CdZnSeTe in I212121, orthorhombic by DD-r2SCANH => calculated maximum bandgap in the neighbourhood of the Fermi energy 1.808 eV, calculated HOMO-LUMO gap 1.808 eV
Mo-Rh-Pt compound MoRhPt in I4mm, tetragonal by DFT-PBEsol => bulk modulus 285 GPa
CeTeCl, thin film exposing the (001) face, approx. thickness 8 Å, S instead of the outermost Te by TASK => electron work function 4.7 eV
Bi2Sb2Ga2Te9, Sn substitutional on Sb (Sn(Sb)) in a sheet, 1/4 substitution by DFT (LDA) (remark: doubtful: it includes the strain energy of another functional's geometry) => substitution energy E_sub -0.1 eV
magnesium germanium diphosphide in Fdd2, orthorhombic by GW (G0W0 from r2SCAN) => median energy of optical transitions 5.237 eV
barium gallium germanide Ba4Ga3Ge in Pmm2, orthorhombic, neutral Ga vacancy defect (Vac(Ga)) (site 2 of 3), cell size N_atoms = 32 by SOGGA11 => density of states within about 0.4 eV of the Fermi energy 0.825 states/eV per atom
Mg2Hg2SeTe3 in Pm, monoclinic by DFT-PBEsol => directional harmonic mean hole mass ⟨1/m_h*⟩⁻¹ 0.353 mₑ, Voigt–Reuss–Hill shear modulus 12.34 GPa, E_VRH 33.60 GPa, highest Γ-point phonon frequency of the simulation cell 259.6 cm-1, VRH Poisson's ratio 0.361, isotropic aggregate V_P 3.110 km/s
MoVC2 in P-3m1, (10-10) surface, 5.0 Å film by DFT (r2SCAN) => specific surface energy 2.1 J/m²
zirconium tin selenide ZrSnSe4, isolated sheet by DFT (r2SCAN) => electron affinity (EA) 5.6 eV
Fe-Co-Al compound FeCo2Al8 in Immm, orthorhombic, (001) surface plane, d_slab = 15.9 Å by TM (remark: not the ground state; doubtful) => electron work function 4.5 eV
Ba2GeBi5 in I4mm, neutral Bi vacancy (5-fold site), 32-atom cell by hybrid DFT (HSE06) => density of states within about 0.4 eV of the Fermi energy 0.390 states/eV per atom
Ca-Sc-Cu compound Ca2ScCu9 in C2/m, monoclinic, (100) surface plane, d_slab = 8.2 Å by DFT-PBEsol => specific surface energy 1.2 J/m²
barium iridium oxide Ba2IrO4 in I4/mmm, tetragonal by DFT-PBEsol => calculated band gap 0.0 eV; vs lab value: Ba2IrO4 (I4/mmm): band gap = 0.11 eV (film, 295 K, optical absorption edge)
calcium gold tin nitride Ca4AuSnN2 in Amm2, orthorhombic, (010) surface plane, d_slab = 7.0 Å by HSEsol => electron work function 2.9 eV
Ti5O in C2/c, neutral N interstitial, 36-atom cell by DFT (r2SCAN) => density of states within about 0.4 eV of the Fermi energy 0.723 states/eV per atom
Ac2La4O8IBr in I4/mmm, tetragonal by DFT (r2SCAN) => E_f -3.6 eV/atom
CuMgP2O7 in C2/c, monoclinic by DFT (r2SCAN) => average volume per atom 11 Å³ per atom
lithium silver gallium selenide LiAgGa2Se4 in I-4, tetragonal, I substitutional on Se (I(Se)), 1/20 substitution by r2SCAN+D3(BJ) => calculated maximum bandgap in the neighbourhood of the Fermi energy 1.673 eV, calculated HOMO-LUMO gap 0.000 eV; vs lab value: undoped Li0.5Ag0.5GaSe2 (alloy, I-42d): band gap = 2.2 eV
Ti-Pt compound TiPt2 in Immm, orthorhombic, (010) surface plane, d_slab = 7.5 Å by HSE03+SOC (remark: doubtful: it includes the strain energy of another functional's geometry) => specific surface energy 2.7 J/m²
Ge3S2Se4, sheet by hybrid DFT (HSE06) (remark: doubtful: the result may owe much to the strain of another method's geometry) => calculated band gap 0.2 eV
Y-Rh-Bi compound Y4Rh3Bi8 in P-4m2, tetragonal, neutral Rh-on-Bi antisite defect (Rh(Bi)) (site 3 of 4), supercell size: 30 atoms, reference: pure elements by hybrid DFT (HSE06) (remark: doubtful: it includes the strain energy of another functional's geometry) => E_f 2.3 eV
Ta-Mo compound Ta5Mo in P-3m1, trigonal by DFT (r2SCAN) => lattice constant a 4.633 Å, cell parameter along the c axis 5.682 Å
Y-Hf-Ir compound YHfIr2 in P4/mmm, tetragonal, (110) surface plane, d_slab = 6.8 Å by DFT (r2SCAN) => mean distance to the closest neighbouring atom 2.785 Å, extent of the slab's atomic coordinates along the surface normal 5.068 Å, min. internuclear distance 2.655 Å
InSiTe3 in P-31m, Li substituting for In, 1 in 6 by r2SCAN+D3(BJ) (remark: doubtful) => substitution energy E_sub 0.4 eV